DFT results

| crystal | symmetry | case | functional | remark | result | measured |
|---|---|---|---|---|---|---|
| Ga4N3As | No. 156 | +3% [1-100] uniaxial strain | DFT (LDA) | - | calculated band gap 0.0 eV | - |
| Co2Si (dicobalt silicide) | No. 194 | at 16 GPa | rev-vdW-DF2 | - | near-Fermi-level density of states (DOS, window half-width ≈ 0.2 eV) 0.776 states/eV per atom | - |
| Li4NaF5 | No. 139 | shear strain of +2.25% between the [001] and [100] directions | DFT-PBEsol | - | total energy per atom referenced to zero strain 0.640 meV atom⁻¹; shearing stress 1.005 GPa | - |
| AlBAsSb | No. 25 | - | DFT-PBEsol | - | near-Fermi-level density of states (DOS, window half-width ≈ 0.2 eV) 0.075 states/eV per atom | - |
| GeBiSb3Te7 | P3m1 | - | rev-vdW-DF2 | - | cell volume per atom 32 Å^3/atom | - |
| shandite-type Rh3Pb2Se2 | - | - | DFT-PBE | - | ΔEf -0.2 eV per atom | - |
| Pb2SSe | No. 166 | at 0.5 GPa | HSE06@PBE | - | calculated band gap 0.6 eV | PbS0.5Se0.5 (alloy, Fm-3m) at ambient pressure: band gap 0.33 eV (300 K) |
| Mg2Ag3In3 | No. 187 | - | DFT-PBE | - | cell volume per atom 21 Å^3/atom | - |
| α-NbPd3 | - | (100) biaxial strain, ε = +2.4% | DFT-PBEsol | - | cell volume per atom 15 Å^3/atom | unstrained NbPd3 (I4/mmm): volume 15.01 Å³/atom (diffraction) |
| TaNb2CN2 | No. 44 | (010) biaxial strain, ε = -2% | DFT-PBE | - | lattice constant a 3.066 Å; lattice parameter b 4.446 Å; c-axis lattice parameter 9.425 Å; crystallographic density Dx 10.52 g/cm3; average nearest-neighbor distance 2.170 Å; shortest N–neighbor distance in the first coordination shell 2.193 Å | - |
| AgAl3 | P4/mmm | - | PW91 | doubtful | average band velocity magnitude at EF 9.181 10⁵ m/s | - |
| Al2NP | No. 160 | [1-100] axis strained by +1%, remaining dimensions unchanged | DFT-HSE06 | - | calculated band gap 0.3 eV | - |
| body-centered cubic titanium | - | - | MACE-MPA-0 (machine-learned potential) | - | cell volume per atom 17 Å^3/atom | volume 17.68 Å³/atom (298 K, diffraction) |
| PtTe2 (platinum ditelluride) | No. 164 | - | PBE+D3(BJ) | - | C13 46.35 GPa; C33 79.25 GPa; C44 47.51 GPa; intraband plasma frequency ωp (isotropic average) 4.985 eV; ab-plane unscreened plasma frequency 5.186 eV; Drude plasma energy ħω_p along the c axis 4.555 eV | plasma energy 3.43 eV (in the basal plane, 10 K, Drude-Lorentz fit to infrared conductivity), plasma energy 3.43 eV (in the basal plane, at 10 K, from infrared reflectivity, on a single crystal) |
| SnGe2Si5 | No. 156 | - | SCAN | - | calculated band gap 0.0 eV | - |
| cubic cadmium telluride | - | (110) biaxial strain, ε = -0.5% | B3LYP | - | calculated band gap 1.9 eV | unstrained CdTe (F-43m): band gap 1.4 eV (298 K, direct) |